formula & symmetry & system & method & V/N [Å3/atom] & measured \\
\hline
TaOS & Cmmm, no. 65 & 8 GPa & MACE-MPA-0 (machine-learned potential) & 14.8 & - \\
PdNiGeSi & Pmc2$_1$, no. 26 & -1.2% [100] uniaxial strain & DFT (LDA) & 13.5 & - \\
PbGe$_9$ & Imm2, no. 44 & - & DFT-PBE & 25.6 & - \\
LiLa$_4$CuO$_8$ & Cmmm, no. 65 & +1.6% [100] uniaxial strain & DFT (LDA) & 12.5 & unstrained LiLa4CuO8 (Cmmm): volume = 12.96 Å³/atom (diffraction) \\
KCuCrN$_2$ & P$\bar{4}$m2, no. 115 & - & DFT-PBEsol & 14.9 & - \\
ZrRuC & P$\bar{6}$2m, no. 189 & ε$_{biax}$ = +2.4% in the (11$\bar{2}$0) plane & DFT-PBE & 13.1 & - \\
La$_2$GeI$_2$ & R$\bar{3}$m, no. 166 & - & MACE-MPA-0+D3(BJ) (machine-learned potential) & 36.1 & volume = 37.51 Å³/atom (diffraction) \\
strontium selenogallate & Cccm, no. 66 & ε$_{biax}$ = -1.2% in the (010) plane & DFT-r2SCAN & 26.8 & - \\